Simulation summary

r²SCAN+rVV10 run on cubic Pd7Li (Fm-3m, no. 225) finished: V/N = 14.4 Å^3/atom
PBEsol run on D019 WIr3 (P63/mmc) finished: V/N = 14.3 Å^3/atom [lab value: volume = 14.35 Å³/atom (diffraction)]
r2SCAN run on cubic ordered Mg0.25Zn0.75Se (P-43m, no. 215) finished: V/N = 23.6 Å^3/atom
PET-OMat-S+D3(BJ) (machine-learned potential) run on trigonal WMoS3Se (P3m1, no. 156), under 4 GPa finished: V/N = 17.0 Å^3/atom
PET-OMat-S+D3(BJ) (machine-learned potential) run on monoclinic BiInSb2S6 (Cm, no. 8), under 8 GPa finished: V/N = 20.8 Å^3/atom
PET-OMat-S (machine-learned potential) run on trigonal GaAlNP (P3m1, no. 156), under 1.5 GPa finished: V/N = 15.7 Å^3/atom
SevenNet-0 (machine-learned potential) run on Heusler FeCo2Ge (Fm-3m), -1.2% uniaxial strain along [110] finished: V/N = 11.8 Å^3/atom
GFN1-xTB (tight binding) run on anatase TiO2 finished: V/N = 10.2 Å^3/atom [lab value: volume = 11.35 Å³/atom (298 K, diffraction)]
LDA run on RhBr3 (C2/m), at 1 GPa finished: V/N = 23.5 Å^3/atom
r2SCAN run on trigonal Hg2Zn4SeTe5 (P3m1, no. 156) finished: V/N = 29.8 Å^3/atom
rigid-ion Morse (force field) run on monoclinic ordered Mg0.75Zn0.25O (C2/m, no. 12), +1.6% biaxial strain parallel to (010) finished: V/N = 9.6 Å^3/atom
HSE12s run on layered LiMoO2 (R-3m, no. 166), under 6 GPa finished: V/N = 8.4 Å^3/atom
r2SCAN run on In2SbSe (P4/mmm) finished: V/N = 26.5 Å^3/atom
AM05 run on rhombohedral Y2MoAl3 (R-3m, no. 166) finished: V/N = 19.6 Å^3/atom
PBEsol run on tetragonal BeMgSi2As4 (I-42m, no. 121) finished: V/N = 20.8 Å^3/atom
PBEsol run on monoclinic CuCdInS3 (Cm, no. 8) finished: V/N = 22.1 Å^3/atom